{"formula": "CaMg2PBi", "sg": "P3m1", "case": "+3.6% biaxial strain in the (11-20) plane", "xc": "WC", "mean atomic volume [Å3/atom]": 27}
{"formula": "lithium metatitanate", "sg": "C2/c, no. 15", "xc": "DFT-PBE", "mean atomic volume [Å3/atom]": 9}
{"formula": "CoNiSiS₄", "sg": "Cm, no. 8", "xc": "MACE-MPA-0 (machine-learned potential)", "mean atomic volume [Å3/atom]": 16}
{"formula": "Ga2PN", "sg": "P-4m2", "xc": "DFT-PBE", "mean atomic volume [Å3/atom]": 16}
{"formula": "TaW₂MoN₄", "sg": "P-3m1, no. 164", "case": "(0001)-plane biaxial strain: -0.8%", "xc": "DFT-PBEsol", "mean atomic volume [Å3/atom]": 10}
{"formula": "In4ScAlN6", "sg": "P3m1", "xc": "DFT-PBEsol", "mean atomic volume [Å3/atom]": 14}
{"formula": "ordered Hf₀.₅Zr₀.₅C", "sg": "P4/mmm, no. 123", "xc": "DFT-PBEsol", "mean atomic volume [Å3/atom]": 12}
{"formula": "cubic zinc telluride", "case": "(001)-plane biaxial strain: +1.6%", "experiment": "unstrained ZnTe (F-43m): volume 28.22 Å³/atom (diffraction)", "xc": "DFT-PBEsol", "mean atomic volume [Å3/atom]": 28}
{"formula": "In₃Ga₃S₂Se₄", "sg": "Cm, no. 8", "case": "-3% axial strain in the [100] direction", "xc": "SevenNet-0+D3(BJ) (machine-learned potential)", "mean atomic volume [Å3/atom]": 26}
{"formula": "gallium vanadate", "sg": "Cmmm, no. 65", "xc": "rSCAN", "mean atomic volume [Å3/atom]": 10}
{"formula": "Na₄SeSO₈", "sg": "F222, no. 22", "case": "-2.4% axial strain in the [100] direction", "xc": "r2SCAN+D3(BJ)", "mean atomic volume [Å3/atom]": 13}
{"formula": "GeSiN2O", "sg": "Cm", "case": "-0.75% biaxial strain in the (001) plane", "xc": "CHGNet 0.3.0 (machine-learned potential)", "mean atomic volume [Å3/atom]": 13}